Calculated properties

r2SCAN run on tetragonal lead tellurite finished: E_f = -1.2 eV/atom
r2SCAN run on trigonal Ti2CH3 (P-3m1) finished: E_f = -0.5 eV/atom
r2SCAN run on orthorhombic NaMgH3 (sodium magnesium hydride) (Pnma) finished: E_f = -0.3 eV/atom [measured: formation enthalpy = -145 kJ/mol (from hydrogen's equilibrium pressures)]
r²SCAN+rVV10 run on triclinic TlTaBr5Cl3 (P1) finished: E_f = -1.0 eV/atom
r2SCAN run on K2Hg3Sb (P-6m2) finished: E_f = -0.3 eV/atom
r²SCAN+rVV10 run on monoclinic Y3IrI3 (P2_1/m) finished: E_f = -1.3 eV/atom
r2SCAN run on monoclinic MgP2O6 (magnesium metaphosphate) (C2) finished: E_f = -2.5 eV/atom
r²SCAN+rVV10 run on tetragonal RbCaAg2Te4 (I4mm) finished: E_f = -0.8 eV/atom
r2SCAN run on RbMgAlF6 (Imma) finished: E_f = -3.7 eV/atom
r2SCAN run on tetragonal CaMgOs2Si2 (P4mm) finished: E_f = -0.4 eV/atom
r2SCAN run on monoclinic Li6NiZn2Si3 (Cc) finished: E_f = -0.3 eV/atom
r2SCAN run on rhombohedral PdAgH2 (R-3m) finished: E_f = 0.0 eV/atom
r²SCAN+rVV10 run on orthorhombic Zr3Pd4Bi4 (Amm2) finished: E_f = -0.6 eV/atom
r2SCAN run on tetragonal Pd3Pb (I4/mmm) finished: E_f = -0.3 eV/atom [measured: Pd3Pb (Pm-3m): formation enthalpy = -0.307 eV per atom (give or take 0.032, by direct synthesis calorimetry)]
r²SCAN+rVV10 run on rhombohedral NaTaO3 (sodium tantalate) (R3m) finished: E_f = -2.9 eV/atom [measured: NaTaO3 (orthorhombic perovskite, Pnma): formation enthalpy = -1378 kJ/mol (powder, 298 K, oxide melt solution calorimetry with thermochemical cycle)]
r2SCAN run on orthorhombic BaPdAs2 (Cmcm) finished: E_f = -0.9 eV/atom